Relaxed structures from a DFT study of interstitial Cu in HfSiO4 (I41/amd)

They can include metastable forms and reference structures, such as a clean host or a free molecule. Learned potentials proposed many of the starting structures, and made any amorphous part.

A periodic cell (CuHf42O168Si42, atomic moments summing to 0.8 μB), relaxed in r2SCAN with forces of up to 0.13 eV/Å left:
253
Lattice="-13.1625 0 5.9708 -6.5812 -13.1625 0 3.2906 3.2906 14.927" pbc="T T T"
O -4.511 -8.197 0.329
Si -3.294 -4.92 0.742
O -6.808 -12.617 1.161
O -6.604 -10.22 1.153
O -9.876 -12.718 1.827
O -3.29 -6.132 1.828
O -3.29 -3.705 1.823
Si -6.58 -4.917 2.241
Hf -3.295 -1.633 2.234
Si -6.669 -11.395 2.255
O -7.8 -8.208 2.658
O -5.365 -8.196 2.656
O -1.225 -1.658 2.655
O -5.363 -1.635 2.654
O -11.953 -11.511 3.316
O -5.39 -11.476 3.285
O -7.796 -4.935 3.317
O -5.364 -4.924 3.32
O -7.832 -11.43 3.365
Hf -9.893 -11.509 3.74
Si -6.581 -8.213 3.736
Hf -9.871 -4.952 3.717
Hf -3.291 -4.92 3.735
Si -6.581 -1.638 3.731
O -9.884 -9.445 4.145
O -9.873 -7.019 4.143
O -9.807 -2.884 4.09
O -3.289 -2.854 4.149
O -3.29 -0.42 4.146
O -3.293 -6.996 4.151
O -13.156 -9.445 4.806
O -6.571 -9.434 4.815
O -13.162 -7.014 4.808
O -6.583 -7.002 4.819
O -6.579 -2.858 4.808
O -6.581 -0.423 4.812
O 0.013 -0.441 4.779
Hf -13.15 -11.513 5.214
Hf -6.589 -11.521 5.232
Si -9.876 -8.232 5.226
Hf -13.165 -4.95 5.217
Hf -6.583 -4.93 5.227
Si -9.849 -1.705 5.208
Si -3.29 -1.636 5.227
O -11.086 -11.515 5.641
O -15.213 -11.438 5.594
O -11.087 -4.961 5.625
O -8.658 -4.951 5.635
O -4.51 -4.929 5.641
O -2.08 -4.942 5.643
O -17.654 -11.486 5.669
O -8.655 -11.525 5.653
O -11.072 -1.909 6.239
O -15.238 -8.214 6.299
O -11.091 -8.239 6.306
O -8.656 -8.238 6.302
O -4.51 -8.215 6.31
O -8.641 -1.668 6.298
O -4.508 -1.641 6.303
O -2.079 -1.627 6.312
Si -9.871 -11.523 6.725
Si -16.383 -11.411 6.701
Hf -13.165 -8.237 6.715
Hf -6.584 -8.223 6.718
Si -9.877 -4.977 6.711
Si -3.295 -4.935 6.721
Hf -13.203 -1.743 6.713
Hf -6.576 -1.643 6.721
O -13.164 -10.302 7.132
O -6.576 -10.304 7.128
O -13.16 -6.187 7.137
O -6.583 -6.152 7.132
O -13.187 -3.787 7.104
O -6.583 -3.72 7.132
O -6.58 0.435 7.128
O 0.006 0.428 7.122
Cu -11.543 0.003 7.543
O -9.872 -10.308 7.803
O -16.442 -10.233 7.804
O -9.878 -6.192 7.79
O -3.296 -6.151 7.802
O -9.856 -3.792 7.821
O -3.287 -3.717 7.798
O -3.295 0.426 7.804
O -9.657 0.529 7.79
Si -13.154 -11.515 8.214
Hf -16.455 -8.187 8.216
Hf -9.876 -8.242 8.215
Hf -3.293 -8.222 8.214
Si -13.161 -4.971 8.216
Si -6.581 -4.937 8.211
Hf -9.83 -1.749 8.213
Hf -3.284 -1.646 8.211
Si 0.003 1.642 8.208
O -14.382 -8.226 8.629
O -11.948 -8.242 8.629
O -7.799 -8.231 8.622
O -5.366 -8.226 8.625
O -7.762 -1.632 8.616
O -5.343 -1.643 8.626
O -1.212 -1.642 8.625
O -11.958 -1.946 8.704
O -14.357 -11.488 9.313
O -11.937 -11.521 9.29
O -11.952 -4.964 9.303
O -14.381 -4.947 9.292
O -7.795 -4.949 9.294
O -5.364 -4.933 9.29
O -1.213 1.642 9.287
O 1.217 1.645 9.291
Hf -16.419 -11.489 9.72
Si -13.165 -8.234 9.706
Si -6.584 -8.226 9.702
Hf -9.873 -4.953 9.709
Hf -3.292 -4.931 9.701
Si -13.185 -1.71 9.723
Si -6.56 -1.64 9.703
Si 0.006 -1.644 9.703
Hf -3.287 1.642 9.708
O -9.873 -9.45 10.122
O -16.454 -9.428 10.127
O -9.875 -7.018 10.118
O -3.291 -7.007 10.121
O -9.822 -2.88 10.136
O -3.284 -2.86 10.118
O -9.896 -0.427 10.092
O -3.282 -0.427 10.117
O -13.162 -9.445 10.791
O -6.583 -9.442 10.781
O -13.17 -7.02 10.789
O -6.581 -7.011 10.783
O -13.246 -2.882 10.846
O -6.576 -2.857 10.781
O -6.57 -0.425 10.783
O 0.007 -0.427 10.782
Si -16.456 -8.211 11.204
Si -9.878 -8.232 11.198
Si -3.288 -8.225 11.197
Hf -13.168 -4.952 11.212
Hf -6.586 -4.932 11.193
Si -9.874 -1.637 11.184
Si -3.287 -1.643 11.196
Hf -6.571 1.647 11.201
Hf 0.001 1.648 11.199
O -17.671 -11.514 11.595
O -15.241 -11.514 11.609
O -11.093 -4.936 11.612
O -8.656 -4.949 11.612
O -4.51 -4.926 11.604
O -2.077 -4.924 11.605
O -4.506 1.646 11.61
O -2.072 1.648 11.609
O 2.077 1.669 11.611
O -15.239 -8.219 12.282
O -11.094 -8.227 12.277
O -8.662 -8.224 12.276
O -4.507 -8.225 12.275
O -11.093 -1.654 12.264
O -8.659 -1.62 12.27
O -4.506 -1.639 12.273
O -2.072 -1.638 12.276
Si -16.462 -11.514 12.688
Hf -13.165 -8.229 12.693
Hf -6.595 -8.219 12.685
Si -9.874 -4.936 12.688
Si -3.293 -4.919 12.681
Hf -13.166 -1.652 12.695
Hf -6.583 -1.643 12.683
Hf 0 -1.64 12.686
Si -3.289 1.652 12.687
O -13.167 -10.302 13.104
O -6.593 -10.292 13.099
O -13.166 -6.158 13.108
O -6.585 -6.144 13.095
O -13.159 -3.722 13.123
O -6.587 -3.715 13.096
O -6.586 0.43 13.103
O -0.005 0.436 13.1
O -16.462 -10.298 13.766
O -9.879 -10.294 13.764
O -9.879 -6.15 13.77
O -3.295 -6.135 13.757
O -9.872 -3.717 13.763
O -3.293 -3.702 13.761
O -9.882 0.432 13.765
O -3.295 0.436 13.765
Hf -9.88 -8.222 14.18
Hf -3.325 -8.198 14.164
Si -13.163 -4.943 14.19
Si -6.585 -4.929 14.178
Hf -9.872 -1.645 14.174
Hf -3.293 -1.628 14.177
Si -6.587 1.644 14.184
Si -0.021 1.655 14.178
O -14.383 -8.232 14.599
O -11.952 -8.23 14.601
O -7.812 -8.223 14.594
O -5.392 -8.189 14.57
O -7.801 -1.651 14.584
O -11.942 -1.643 14.592
O -5.367 -1.647 14.586
O -1.221 -1.631 14.592
O -14.38 -4.944 15.267
O -11.947 -4.945 15.268
O -7.801 -4.933 15.256
O -5.367 -4.92 15.256
O -7.805 1.646 15.26
O -5.37 1.649 15.26
O -1.238 1.654 15.256
O 1.182 1.663 15.265
Si -13.168 -8.231 15.68
Si -6.595 -8.214 15.669
Hf -9.873 -4.932 15.671
Hf -3.293 -4.889 15.664
Si -6.585 -1.649 15.663
Hf -9.872 1.646 15.679
Hf -3.298 1.657 15.673
O -16.45 -9.441 16.089
O -9.872 -9.436 16.081
O -9.874 -7.005 16.085
O -9.872 -2.86 16.08
O -3.291 -2.837 16.083
O -9.875 -0.424 16.085
O -3.295 -0.412 16.089
O -6.586 -6.999 16.749
O -6.583 -2.863 16.747
O -6.588 -0.431 16.733
O -13.171 -9.446 16.764
O -13.17 -7.014 16.759
O -13.163 -2.861 16.75
Si -9.878 -8.222 17.16
Hf -13.164 -4.935 17.167
Hf -6.582 -4.933 17.164
Si -9.873 -1.644 17.161
Hf -6.578 1.639 17.163
O -11.09 -4.936 17.58
O -8.656 -4.933 17.574
O -8.652 1.642 17.588
O -4.504 1.662 17.575
O -11.095 -8.232 18.232
O -11.091 -1.656 18.238
O -8.655 -1.645 18.239
O -15.241 -8.224 18.257
Hf -13.163 -8.229 18.653
Si -9.871 -4.938 18.655
Si -9.87 1.657 18.668
O -13.176 -6.144 19.069
O -13.165 -3.712 19.064
O -6.593 2.851 19.103
O -9.909 0.412 19.715
O -9.85 2.864 19.763
Si -13.166 -4.924 20.148
O -11.952 -1.651 20.557

A periodic cell (CuHf42O168Si42, charge +2, atomic moments summing to 0.9 μB), relaxed in r2SCAN:
253
Lattice="-13.1625 0 5.9708 -6.5812 -13.1625 0 3.2906 3.2906 14.927" pbc="T T T"
O -4.508 -8.229 0.339
Si -3.292 -4.922 0.743
O -6.669 -10.267 1.124
O -6.751 -12.723 1.204
O -9.857 -12.73 1.828
O -3.289 -6.136 1.825
O -3.296 -3.708 1.826
Si -6.714 -11.405 2.245
Si -6.585 -4.92 2.247
Hf -3.329 -1.644 2.252
O -5.365 -8.235 2.646
O -1.217 -1.685 2.636
O -7.798 -8.226 2.658
O -5.38 -1.636 2.661
O -11.952 -11.522 3.313
O -7.801 -4.926 3.328
O -5.368 -4.931 3.325
O -7.821 -11.441 3.384
Hf -9.906 -11.506 3.744
Si -6.577 -8.231 3.733
Hf -9.874 -4.938 3.737
Hf -3.295 -4.924 3.736
Si -6.597 -1.647 3.737
O -9.883 -9.444 4.146
O -9.876 -7.009 4.148
O -3.297 -7.001 4.143
O -3.292 -2.852 4.143
O -3.279 -0.422 4.144
O -9.917 -2.849 4.176
O -13.153 -9.453 4.808
O -6.545 -9.471 4.792
O -13.165 -7.026 4.808
O -6.581 -7.022 4.818
O -6.583 -2.861 4.818
O -6.597 -0.43 4.818
O -0.013 -0.406 4.783
Hf -13.134 -11.517 5.211
Si -9.874 -8.228 5.226
Hf -13.168 -4.981 5.205
Hf -6.579 -4.941 5.228
Si -9.869 -1.624 5.236
Si -3.278 -1.639 5.225
Hf -6.617 -11.52 5.285
O -11.087 -11.524 5.642
O -15.201 -11.441 5.58
O -11.098 -4.949 5.644
O -8.659 -4.945 5.64
O -4.507 -4.932 5.637
O -2.075 -4.929 5.634
O -8.663 -11.522 5.663
O -17.679 -11.547 5.765
O -15.238 -8.225 6.3
O -11.088 -8.233 6.308
O -8.651 -8.242 6.299
O -4.514 -8.216 6.308
O -8.662 -1.69 6.328
O -4.496 -1.639 6.3
O -2.059 -1.642 6.299
O -11.108 -1.535 6.333
Si -9.88 -11.526 6.735
Si -16.336 -11.401 6.693
Hf -13.16 -8.241 6.719
Hf -6.582 -8.219 6.724
Si -9.875 -4.975 6.712
Si -3.29 -4.933 6.718
Hf -13.294 -1.776 6.678
Hf -6.546 -1.655 6.71
O -13.163 -10.312 7.133
O -6.583 -10.308 7.133
O -13.166 -6.173 7.126
O -6.585 -6.153 7.131
O -13.16 -3.753 7.129
O -6.578 -3.721 7.133
O -6.594 0.421 7.133
O 0.005 0.432 7.131
Cu -11.512 0.188 7.519
O -9.689 0.449 7.749
O -16.372 -10.267 7.825
O -9.88 -10.308 7.805
O -9.871 -6.174 7.802
O -3.292 -6.149 7.798
O -9.881 -3.752 7.796
O -3.287 -3.716 7.796
O -3.295 0.419 7.805
Si -13.146 -11.525 8.213
Hf -16.448 -8.181 8.214
Hf -9.874 -8.246 8.212
Hf -3.295 -8.218 8.209
Si -13.163 -4.973 8.218
Si -6.581 -4.938 8.213
Hf -3.27 -1.65 8.217
Si -0.001 1.643 8.224
Hf -9.742 -1.782 8.26
O -14.381 -8.225 8.625
O -11.948 -8.237 8.624
O -7.799 -8.233 8.622
O -5.367 -8.226 8.625
O -7.75 -1.671 8.636
O -11.931 -1.619 8.618
O -5.338 -1.644 8.62
O -1.203 -1.644 8.619
O -18.489 -11.598 9.079
O -14.363 -11.52 9.303
O -11.939 -11.524 9.295
O -14.38 -4.942 9.289
O -11.941 -4.947 9.286
O -7.803 -4.932 9.288
O -5.367 -4.939 9.293
O -1.22 1.641 9.293
O 1.215 1.647 9.297
Hf -16.38 -11.471 9.747
Si -13.164 -8.231 9.705
Si -6.585 -8.227 9.704
Hf -9.869 -4.982 9.723
Hf -3.29 -4.929 9.7
Si -13.171 -1.645 9.701
Si -6.53 -1.648 9.72
Si 0.012 -1.643 9.702
Hf -3.289 1.637 9.711
O -9.875 -9.453 10.119
O -16.462 -9.431 10.129
O -9.876 -7.026 10.119
O -3.279 -7.006 10.12
O -9.84 -2.87 10.12
O -3.284 -2.86 10.117
O -9.855 -0.435 10.078
O -3.282 -0.431 10.12
O -13.169 -9.448 10.785
O -6.583 -9.442 10.786
O -13.163 -7.012 10.782
O -6.587 -7.011 10.785
O -13.147 -2.858 10.775
O -6.559 -2.863 10.791
O -6.564 -0.425 10.785
O 0.009 -0.428 10.781
Si -16.46 -8.207 11.204
Si -9.881 -8.241 11.2
Si -3.281 -8.224 11.192
Hf -13.164 -4.943 11.197
Hf -6.578 -4.937 11.199
Si -9.862 -1.632 11.193
Si -3.286 -1.646 11.2
Hf -6.56 1.647 11.212
Hf -0.008 1.645 11.197
O -17.674 -11.518 11.563
O -15.248 -11.509 11.609
O -11.085 -4.937 11.603
O -8.656 -4.947 11.608
O -4.506 -4.927 11.607
O -2.071 -4.923 11.603
O -4.507 1.644 11.612
O -2.077 1.647 11.612
O 2.068 1.655 11.617
O -15.242 -8.218 12.277
O -11.097 -8.232 12.277
O -8.665 -8.23 12.277
O -4.504 -8.219 12.274
O -11.089 -1.633 12.254
O -8.65 -1.629 12.271
O -4.503 -1.642 12.28
O -2.071 -1.644 12.28
Si -16.477 -11.513 12.685
Hf -13.167 -8.225 12.687
Hf -6.606 -8.222 12.678
Si -9.872 -4.935 12.689
Si -3.287 -4.914 12.679
Hf -13.155 -1.656 12.692
Hf -6.573 -1.646 12.697
Hf -0.004 -1.647 12.685
Si -3.292 1.649 12.693
O -13.171 -10.301 13.103
O -6.598 -10.296 13.103
O -13.164 -6.15 13.097
O -6.577 -6.152 13.104
O -13.157 -3.72 13.095
O -6.587 -3.718 13.101
O -6.589 0.433 13.102
O -0.023 0.429 13.097
O -16.479 -10.296 13.76
O -9.884 -10.297 13.769
O -9.877 -6.149 13.768
O -3.285 -6.138 13.753
O -9.872 -3.712 13.76
O -3.288 -3.708 13.771
O -9.894 0.432 13.758
O -3.296 0.434 13.773
Hf -3.347 -8.181 14.127
Hf -9.881 -8.223 14.178
Si -13.162 -4.935 14.179
Si -6.584 -4.933 14.181
Hf -9.865 -1.644 14.18
Hf -3.29 -1.63 14.183
Si -6.595 1.647 14.184
Si -0.052 1.646 14.169
O -14.385 -8.228 14.59
O -11.951 -8.226 14.594
O -7.805 -8.227 14.592
O -5.376 -8.227 14.584
O -11.939 -1.644 14.585
O -7.797 -1.637 14.598
O -5.365 -1.636 14.6
O -1.217 -1.639 14.594
O -14.377 -4.933 15.259
O -11.947 -4.934 15.26
O -7.798 -4.934 15.263
O -5.366 -4.923 15.261
O -7.812 1.646 15.265
O -5.383 1.648 15.269
O 1.168 1.626 15.252
O -1.245 1.655 15.268
Si -13.169 -8.226 15.666
Si -6.595 -8.224 15.671
Hf -9.872 -4.933 15.67
Hf -3.298 -4.887 15.667
Si -6.582 -1.638 15.68
Hf -9.88 1.647 15.675
Hf -3.314 1.65 15.673
O -16.445 -9.442 16.091
O -9.874 -9.444 16.081
O -9.868 -7.007 16.079
O -9.871 -2.859 16.083
O -3.293 -2.846 16.093
O -9.871 -0.423 16.089
O -3.295 -0.417 16.093
O -13.175 -9.439 16.756
O -13.17 -7.013 16.753
O -6.578 -7.011 16.754
O -13.156 -2.859 16.751
O -6.583 -2.854 16.76
O -6.588 -0.424 16.767
Si -9.873 -8.225 17.15
Hf -13.164 -4.926 17.159
Hf -6.585 -4.928 17.166
Si -9.873 -1.645 17.163
Hf -6.592 1.644 17.169
O -11.094 -4.949 17.58
O -8.657 -4.939 17.575
O -4.527 1.644 17.591
O -8.658 1.661 17.598
O -11.088 -8.229 18.225
O -11.088 -1.652 18.247
O -15.242 -8.228 18.275
O -8.66 -1.647 18.251
Hf -13.143 -8.217 18.614
Si -9.873 -4.949 18.652
Si -9.88 1.659 18.664
O -13.189 -6.164 19.083
O -13.163 -3.721 19.068
O -6.562 2.891 19.099
O -9.891 0.425 19.743
O -9.892 2.859 19.773
Si -13.167 -4.932 20.149
O -11.943 -1.635 20.566

A periodic cell (CuHf42O168Si42, charge -5), relaxed in r2SCAN:
253
Lattice="-13.1625 0 5.9708 -6.5812 -13.1625 0 3.2906 3.2906 14.927" pbc="T T T"
O -4.535 -8.209 0.362
Si -3.294 -4.928 0.76
O -6.625 -12.754 1.162
O -6.576 -10.298 1.155
O -3.299 -6.164 1.824
O -9.84 -12.76 1.904
O -3.307 -3.772 1.901
Si -6.608 -11.52 2.226
Si -6.588 -4.905 2.238
Hf -3.295 -1.699 2.278
O -7.789 -8.195 2.657
O -5.358 -8.22 2.674
O -1.215 -1.675 2.68
O -5.357 -1.644 2.694
O -7.784 -11.509 3.34
O -7.794 -4.91 3.331
O -5.372 -4.932 3.328
O -11.991 -11.555 3.395
Hf -9.941 -11.447 3.64
Si -6.584 -8.21 3.736
Hf -9.884 -4.913 3.707
Hf -3.293 -4.946 3.742
Si -6.591 -1.631 3.737
O -3.276 -7.012 4.147
O -9.868 -2.844 4.14
O -9.888 -9.403 4.241
O -9.819 -6.952 4.189
O -3.293 -2.871 4.181
O -3.283 -0.428 4.157
O -6.582 -9.426 4.814
O -13.186 -7.053 4.836
O -6.579 -6.994 4.816
O -6.586 -2.861 4.81
O -6.612 -0.454 4.85
O -0.007 -0.429 4.811
O -13.158 -9.436 4.892
Hf -13.159 -11.523 5.171
Hf -6.615 -11.511 5.205
Hf -13.166 -4.986 5.202
Hf -6.592 -4.92 5.222
Si -9.879 -1.627 5.213
Si -3.291 -1.624 5.234
Si -9.865 -8.167 5.259
O -11.089 -4.928 5.627
O -8.649 -4.89 5.648
O -4.511 -4.936 5.64
O -2.077 -4.936 5.648
O -17.684 -11.522 5.656
O -15.238 -11.508 5.667
O -11.106 -11.514 5.672
O -8.643 -11.502 5.655
O -15.27 -8.207 6.318
O -11.078 -8.162 6.342
O -8.64 -8.184 6.327
O -4.503 -8.215 6.282
O -11.088 -1.634 6.3
O -8.666 -1.636 6.304
O -4.51 -1.635 6.314
O -2.077 -1.641 6.318
Si -16.463 -11.511 6.716
Si -9.873 -11.505 6.705
Hf -13.172 -8.231 6.703
Hf -6.554 -8.21 6.714
Si -9.878 -4.91 6.708
Si -3.296 -4.927 6.722
Hf -13.189 -1.692 6.714
Hf -6.591 -1.627 6.713
O -6.574 -10.279 7.127
O -13.177 -6.163 7.137
O -6.577 -6.126 7.125
O -13.107 -3.745 7.129
O -6.581 -3.7 7.13
O -0.01 0.442 7.119
O -13.17 -10.287 7.164
O -6.587 0.415 7.153
O -16.467 -10.299 7.805
O -9.868 -10.286 7.789
O -9.87 -6.123 7.785
O -3.296 -6.143 7.796
O -9.888 -3.7 7.795
O -3.315 -3.702 7.789
O -9.881 0.433 7.798
O -3.291 0.441 7.798
Si -13.168 -11.517 8.207
Si -6.578 -11.503 8.196
Hf -16.459 -8.229 8.204
Hf -9.864 -8.208 8.202
Si -13.162 -4.947 8.209
Si -6.583 -4.915 8.209
Hf -9.885 -1.635 8.205
Hf -3.298 -1.629 8.213
O -14.392 -8.221 8.614
O -11.945 -8.216 8.631
O -7.765 -8.18 8.586
O -5.309 -8.179 8.584
O -11.945 -1.653 8.633
O -7.809 -1.646 8.626
O -5.373 -1.648 8.626
O -1.233 -1.622 8.63
O -18.533 -11.523 9.269
O -14.391 -11.534 9.283
O -11.95 -11.519 9.288
O -14.381 -4.926 9.287
O -11.949 -4.944 9.286
O -7.805 -4.909 9.278
O -5.368 -4.91 9.283
O -1.22 1.649 9.261
O 1.231 1.649 9.257
Si -6.534 -8.186 9.645
Hf -16.471 -11.522 9.7
Hf -9.872 -11.498 9.695
Si -13.174 -8.22 9.691
Hf -9.879 -4.932 9.705
Hf -3.298 -4.924 9.711
Si -13.159 -1.651 9.713
Si -6.591 -1.646 9.701
Si -0.015 -1.635 9.713
O -16.442 -9.448 10.122
O -9.848 -9.427 10.08
O -9.86 -7 10.052
O -3.263 -6.994 10.117
O -9.874 -2.855 10.129
O -3.3 -2.844 10.115
O -9.888 -0.431 10.095
O -3.312 -0.422 10.112
O -13.199 -9.454 10.743
O -6.552 -9.421 10.673
O -6.554 -6.971 10.726
O -13.205 -6.994 10.753
O -13.154 -2.866 10.792
O -6.598 -2.862 10.776
O -6.575 -0.429 10.773
O 0.003 -0.414 10.788
Si -16.447 -8.23 11.197
Si -9.869 -8.2 11.16
Si -3.251 -8.228 11.177
Hf -13.151 -4.949 11.206
Hf -6.609 -4.927 11.209
Si -9.877 -1.629 11.202
Si -3.299 -1.631 11.202
Hf -6.602 1.639 11.183
Hf 0.006 1.652 11.184
O -15.271 -11.565 11.578
O -17.687 -11.515 11.607
O -11.094 -4.957 11.564
O -8.676 -4.987 11.598
O -4.536 -4.92 11.616
O -2.12 -4.885 11.607
O -2.102 1.618 11.557
O -4.522 1.681 11.611
O -11.13 -8.194 12.146
O -8.637 -8.167 12.185
O -4.498 -8.217 12.208
O -11.113 -1.576 12.247
O -8.639 -1.583 12.243
O -15.238 -8.224 12.285
O -4.524 -1.653 12.265
O -2.087 -1.608 12.284
Hf -6.593 -8.22 12.584
Hf -13.152 -8.269 12.679
Si -9.903 -4.93 12.698
Si -3.32 -4.909 12.698
Hf -13.156 -1.634 12.695
Hf -6.594 -1.645 12.696
Hf -0.004 -1.549 12.715
Si -9.884 1.633 12.687
Si -3.285 1.641 12.679
O -6.588 -10.328 12.85
O -13.309 -10.375 13.002
O -13.129 -6.139 13.104
O -6.599 -6.141 13.091
O -13.168 -3.71 13.099
O -6.602 -3.717 13.097
O -6.569 0.409 13.108
O 0.019 0.514 13.129
O -9.893 -3.589 13.548
O -16.429 -10.292 13.744
O -3.327 0.413 13.733
O -9.794 -10.321 13.76
O -9.992 -6.144 13.753
O -3.3 -6.139 13.759
O -3.308 -3.697 13.778
O -9.87 0.43 13.779
Hf -3.294 -8.231 14.146
Hf -16.326 -8.213 14.202
Si -13.176 -4.922 14.195
Si -6.606 -4.934 14.195
Hf -9.877 -1.713 14.21
Hf -3.297 -1.603 14.199
Si -6.585 1.654 14.161
O -12.022 -8.687 14.322
Hf -9.943 -8.226 14.263
Si 0.056 1.844 14.264
O -7.7 -8.493 14.413
O -5.309 -8.272 14.523
O -14.261 -8.095 14.628
O -11.975 -1.621 14.587
O -7.788 -1.626 14.588
O -5.367 -1.637 14.591
O -1.223 -1.604 14.617
Si -6.444 -9.258 15.211
O -14.438 -4.891 15.224
O -5.362 -4.908 15.242
O -5.36 1.681 15.227
O -12.018 -4.881 15.316
O -7.818 -4.902 15.263
O 1.286 1.3 15.304
O -1.24 1.468 15.301
O -7.788 1.675 15.258
Si -12.845 -8.09 15.668
Hf -3.326 -4.93 15.684
Si -6.579 -1.611 15.677
Hf -9.861 1.623 15.664
Hf -3.254 1.774 15.69
Cu -8.138 -7.102 15.802
O -11.172 -7.308 15.852
Hf -9.975 -5.391 15.928
O -9.906 -2.882 16.032
O -16.397 -9.433 16.052
O -9.852 -9.373 16.135
O -3.287 -2.844 16.1
O -9.863 -0.433 16.115
O -3.318 -0.402 16.093
O -6.582 -0.376 16.738
O -13.021 -9.357 16.75
O -13.354 -6.958 16.818
O -13.223 -2.824 16.773
O -6.551 -2.805 16.767
O -6.55 -6.919 16.902
Si -9.905 -7.792 17.105
Si -9.885 -1.71 17.14
Hf -6.556 1.734 17.137
Hf -6.614 -4.952 17.211
Hf -13.199 -4.902 17.188
O -11.049 1.63 17.536
O -8.628 1.679 17.573
O -4.509 1.661 17.585
O -11.215 -4.787 17.702
O -8.621 -4.732 17.667
O -11.094 -1.664 18.249
O -8.666 -1.684 18.235
O -15.244 -8.271 18.267
O -11.089 -8.173 18.312
Hf -13.126 -8.18 18.638
Si -9.895 -5.019 18.637
Si -9.855 1.621 18.643
O -13.213 -6.112 19.113
O -13.246 -3.652 19.119
O -6.587 2.883 19.066
O -9.816 0.391 19.702
O -9.917 2.825 19.74
Si -13.2 -4.885 20.166
O -11.944 -1.636 20.587
